{"compound": "MgZnY", "space_group": "P-62m", "method": "GGA-PBEsol", "formation energy from the elements [eV per atom]": -0.1}
{"compound": "B20 CoSi", "space_group": "P213", "system": "+2.4% uniaxial strain along [110]", "method": "GGA-PBEsol", "lowest optical-branch frequency at the BZ center (negative for an imaginary mode) [cm⁻¹]": 191.0}
{"compound": "PbGe5", "space_group": "P-4m2", "method": "r²SCAN+rVV10", "volume [Å3/atom]": 25}
{"compound": "MgSc2Se4", "space_group": "I-42m", "method": "GGA-PBEsol", "conduction-band effective mass [m_e]": 1.20}
{"compound": "B2CSe", "space_group": "I-42d", "method": "GGA-PBEsol", "elastic constant C13 [GPa]": 108.6, "elastic constant C33 [GPa]": 407.8, "elastic constant C44 [GPa]": 213.8, "Poisson's ratio from the Hill-averaged bulk and shear moduli": 0.147, "vL (polycrystal) [km/s]": 9.609, "polycrystalline transverse sound velocity [km/s]": 6.180}
{"compound": "Sc3BiSe4Te2", "space_group": "Cm", "method": "vdW-DF2", "mh* (harmonic average over directions) [m_e]": 0.655}
{"compound": "Cd5S2Se2Te", "space_group": "R3m", "method": "HSE", "volume [Å3/atom]": 23}
{"compound": "SrCuO2", "space_group": "Cmcm", "system": "at 7.5 GPa", "experiment": "SrCuO2 (Cmcm) at ambient pressure: density 5.32 g/cm³ (single crystal, X-ray density); SrCuO2 (orthorhombic, zigzag Cu-O chains, Cmcm): a = 3.574, b = 16.332, c = 3.911 Å (powder X-ray diffraction, on the paper's own axes)", "method": "r²SCAN", "a-axis lattice constant [angstrom]": 3.432, "b-axis lattice constant [angstrom]": 15.99, "unit-cell edge length c [angstrom]": 3.867, "crystal density [g cm⁻³]": 5.731, "avg. NN distance rNN [angstrom]": 2.015, "distance from strontium to the closest atom in its first coordination shell [angstrom]": 2.436}
{"compound": "SnWS4", "space_group": "P2/m", "method": "r²SCAN+rVV10+SOC", "formation energy from the elements [eV per atom]": -0.6}
{"compound": "AsP", "space_group": "P-3m1", "system": "at 4 GPa", "method": "HSE06+D3(BJ)", "volume [Å3/atom]": 18}
{"compound": "TiTaInC", "space_group": "P63mc", "system": "on the lattice of TiVInC", "method": "WC", "DOS near EF (about ±0.2 eV) [states/eV per atom]": 0.304}
{"compound": "Ga4NP2As", "space_group": "Pmm2", "method": "GGA-PBEsol", "volume [Å3/atom]": 18}
{"compound": "Lu6P3TeSe2", "space_group": "C2/m", "method": "GGA-PBEsol", "θD from elastic constants [K]": 298.0}
{"compound": "TiRuNiZn", "space_group": "Pmmm", "system": "at the lattice parameters of ScRuNiZn", "method": "PBEsol+DMFT", "largest screened d-shell local moment in the paramagnetic phase [μB]": 0.076, "highest instantaneous on-site magnetic moment of the d electrons [μB]": 1.596, "effective mass enhancement": 1.192}
{"compound": "MgHfZrIn3", "space_group": "I4/mmm", "method": "HSE", "theoretical VBM–CBM gap [eV]": 0.0}
{"compound": "BaSr2Tl3S3Cl3", "space_group": "Cm", "system": "biaxially strained by +2% in the (001) plane, cell otherwise fixed", "method": "r²SCAN", "static relative permittivity": 11}
{"compound": "NbSi4C2Ge3", "space_group": "Imm2", "method": "HSE", "volume [Å3/atom]": 16}
{"compound": "AgCd2GaSe4", "space_group": "I-42m", "method": "PET-OMAD-S (machine-learned potential)", "volume [Å3/atom]": 26}
{"compound": "YVB4", "space_group": "P6/mmm", "method": "PET-OMAD-S (machine-learned potential)", "remark": "without LO-TO splitting", "highest optical phonon frequency at Γ [cm⁻¹]": 793}
{"compound": "Pb3Sn2S3Se2", "space_group": "R3m", "method": "SevenNet-0 (machine-learned potential)", "volume [Å3/atom]": 27}
{"compound": "Li2Sr2PSb", "space_group": "P-6m2", "method": "PET-OMat-S (machine-learned potential)", "Hill shear modulus [GPa]": 29.17, "modulus of elasticity (Hill average) [GPa]": 69.40, "elastic constant C11 [GPa]": 83.72, "elastic constant C12 [GPa]": 19.62, "elastic constant C13 [GPa]": 19.89, "elastic constant C33 [GPa]": 55.28}
{"compound": "MgZn3O4", "space_group": "Cmmm", "system": "-3.6% [100] uniaxial strain, lateral dimensions fixed", "experiment": "MgZn3O4 (alloy, P63mc): band gap 3.83 eV (film, optical absorption)", "method": "RS-DDH", "theoretical smallest direct gap [eV]": 3.785}
{"compound": "Ag2CdSiSe4", "space_group": "I-42m", "system": "+0.5% [001] uniaxial strain", "method": "SevenNet-l3i5+D3(BJ) (machine-learned potential)", "E_strained − E_unstrained [meV per atom]": 0.046, "σ_uniaxial (tensile > 0) [GPa]": 0.121}
{"compound": "Sr2Mo4Si3GeC2", "space_group": "I4mm", "method": "r²SCAN+SOC", "formation energy from the elements [eV per atom]": -0.3}
{"compound": "TaPtS3Se", "space_group": "Pm", "method": "r²SCAN+D3(BJ)", "a-axis lattice constant [angstrom]": 5.728, "b-axis lattice constant [angstrom]": 3.477, "unit-cell edge length c [angstrom]": 5.914, "crystal density [g cm⁻³]": 7.772, "avg. NN distance rNN [angstrom]": 2.421, "average bond length from Ta to its 8 closest atoms [angstrom]": 2.638}
{"compound": "TaIr3", "space_group": "P63/mmc", "system": "at the lattice parameters of TaNi3", "method": "HSE", "theoretical VBM–CBM gap [eV]": 0.0}
{"compound": "Hf2In2N", "space_group": "R-3m", "method": "HSE", "formation energy from the elements [eV per atom]": -0.8}
{"compound": "Zr2Mg3Ge", "space_group": "Pmm2", "method": "GGA-PBEsol", "DOS near EF (about ±0.2 eV) [states/eV per atom]": 0.628}
{"compound": "CdHg4Zn3Te8", "space_group": "P3m1", "method": "PET-OMat-S (machine-learned potential)", "elastic constant C44 [GPa]": 13.18, "Poisson's ratio from the Hill-averaged bulk and shear moduli": 0.317, "vL (polycrystal) [km/s]": 2.927, "polycrystalline transverse sound velocity [km/s]": 1.516, "θD from elastic constants [K]": 155.9}
{"compound": "PbSnAs2", "space_group": "I-42d", "system": "at the lattice parameters of CdSnAs2", "method": "TASK", "DOS near EF (about ±0.2 eV) [states/eV per atom]": 0.115}
{"compound": "C5N4", "space_group": "R3c", "system": "at 1 gigapascals", "method": "HSE06+D3", "volume [Å3/atom]": 14}
{"compound": "K2LaBiS4", "space_group": "P2/m", "method": "GGA-PBEsol", "static relative permittivity": 26}